Computed values

- scandium tin phosphide (Sc2SnP) [R-3m]: mBEEF near-Fermi-level density of states (DOS, window half-width ≈ 0.2 eV) 0.348 states/eV per atom, average Fermi velocity 5.299 10⁵ m/s
- Y2Ru2Ga [Immm]: PBEsol near-Fermi-level density of states (DOS, window half-width ≈ 0.2 eV) 0.791 states/eV per atom, Voigt–Reuss–Hill shear modulus 36.83 GPa, Hill Young's modulus EH 100.2 GPa, Hill-averaged Poisson ratio 0.360, longitudinal wave velocity of the polycrystalline aggregate 4.688 km s⁻¹, transverse wave speed cT in a polycrystalline solid 2.190 km s⁻¹
- Mg3Sc3Au2 [P-62m]: MS-PBEl calculated energy gap 0.00 eV
- iron gallium silicide (Fe3GaSi2) [P6/mmm]: PBEsol+DMFT maximum long-time d-shell magnetic moment in the paramagnetic phase 1.050 μ_B, max. d-shell μ_inst 1.922 μ_B, effective mass enhancement 2.712
- ordered ScSb0.2P0.8 [Immm], in the Y5SbP4 lattice: PBEsol near-Fermi-level density of states (DOS, window half-width ≈ 0.2 eV) 0.173 states/eV per atom
- AuZn2Ga intermetallic [R3m]: PBEsol (remark: without LO-TO splitting) highest phonon wavenumber at q = 0 (without LO–TO splitting) 187 cm^-1
- Al3P2As [P3m1]: LDA electron effective mass 0.31 m_0
- SiF4 [I-43m]: LDA atomic volume 12.0 Å3/atom; vs experiment: volume 15.83 Å³/atom (diffraction)
- Co3PtGeSi3 [R3]: r2SCAN+rVV10 formation energy from the elements -0.32 eV/atom
- gallium aluminum antimonide (Ga2AlSb3) [P31m]: r²SCAN atomic volume 29.0 Å3/atom
- sodium gallium arsenide (NaGaAs) [C2/m], -3% biaxial strain parallel to (001), zero out-of-plane strain: B3LYP calculated energy gap 1.30 eV
- ordered Ta0.5Nb0.5OI2 [Cm]: r2SCAN+rVV10 (remark: doubtful: it includes the strain energy of another functional's geometry) formation energy referenced to the C2/m phases of TaOI2 and NbOI2 -2.810 meV atom⁻¹
- In3Al3NP5 [P3m1]: PET-OMat-S (machine-learned potential) atomic volume 21.8 Å3/atom
- CaBiBO4 [C2/m]: r²SCAN electron effective mass 0.70 m_0
- YPd2Al intermetallic [P6_3/mmc], +3.38% [11-20]/[1-100] shear strain: OFR2 near-Fermi-level density of states (DOS, window half-width ≈ 0.2 eV) 0.566 states/eV per atom, strain energy per atom 2.354 meV atom⁻¹, shear stress τ 1.263 GPa
- magnesium manganese germanide (MgMnGe) [P4/nmm]: SevenNet-0 (machine-learned potential) atomic volume 16.2 Å3/atom; vs experiment: volume 17.21 Å³/atom (diffraction)
- BaSr2Y intermetallic [P4/mmm]: PBEsol lowest ω_opt(Γ) (< 0 if imaginary) 45.18 cm^-1
- Ba4Hg2BiAsSb2 [Pm]: PET-OMAD-S (machine-learned potential) (remark: doubtful: the cell and its end members may not have kept one structure) formation energy referenced to the P21/m phases of Ba2HgAsSb and Ba2HgBiSb 10.14 meV atom⁻¹
- TaFeAuAl [F-43m]: revTPSS (remark: not the ground state) atomic volume 15.1 Å3/atom
- titanium zirconium tantalum selenide (TiZrTaSe6) [P3m1], +1.5% biaxial strain parallel to (0001), zero out-of-plane strain: LDA near-Fermi-level density of states (DOS, window half-width ≈ 0.2 eV) 0.426 states/eV per atom, strain energy per atom 4.520 meV atom⁻¹, average of the two in-plane principal stresses (tension taken as positive) 2.263 GPa
- Mg2Al2Te4Se [P-3m1], +1% [1-100] uniaxial strain: PBEsol+D3(BJ) calculated energy gap 0.79 eV
- LaCoPoO6 [P312], +4.5% biaxial strain parallel to (0001), zero out-of-plane strain: r²SCAN (remark: doubtful) total (electronic + ionic) dielectric constant 20.9
- NbMnPt2 intermetallic [I4/mmm]: HSE06 (remark: not the ground state) lowest ω_opt(Γ) (< 0 if imaginary) 122.7 cm^-1
- strontium bismuth oxide (SrBi2O4) [C2/m]: rVV10 calculated Eg^dir 2.433 eV
- MoTeSe [Cm]: LDA formation energy from the elements -0.43 eV/atom
- MgZrIrRh intermetallic [F-43m]: SevenNet-l3i5 (machine-learned potential) atomic volume 16.6 Å3/atom
- monoclinic HfO2 [P2_1/c]: PET-OMAD-S (machine-learned potential) Voigt–Reuss–Hill shear modulus 100.3 GPa, Hill Young's modulus EH 257.0 GPa, Hill-averaged Poisson ratio 0.281, longitudinal wave velocity of the polycrystalline aggregate 5.656 km s⁻¹, transverse wave speed cT in a polycrystalline solid 3.123 km s⁻¹, elastic Debye temperature θD 461.4 K; vs experiment: shear modulus 109.2 GPa (powder, sonic resonance at room temperature), Young's modulus 240 GPa (monoclinic, 298 K), Debye temperature 484 K (polycrystal, from elastic constants, from sonic-resonance elastic moduli); HfO2 (phase not stated): Poisson's ratio 0.2
- Nb2S [P4/nmm], +1% uniaxial strain along [110]: r2SCAN+D3(BJ) lowest ω_opt(Γ) (< 0 if imaginary) 72.77 cm^-1
- tungsten nitride (WN2) [P-6m2], (10-10)-plane biaxial strain: -1.2%: r²SCAN (remark: without LO-TO splitting) highest phonon wavenumber at q = 0 (without LO–TO splitting) 1144 cm^-1
- TiRhAs [F-43m]: r²SCAN electron effective mass 0.62 m_0
- VSTe [P3m1]: HISS largest atomic spin magnetic moment 1.772 μ_B
- cesium silver gold iodide (Cs3AgAuI) [I4/mmm]: SCAN (remark: doubtful: it includes the strain energy of another functional's geometry) formation energy referenced to the P4/mmm phases of Cs3Au2I and Cs3Ag2I 2.720 meV atom⁻¹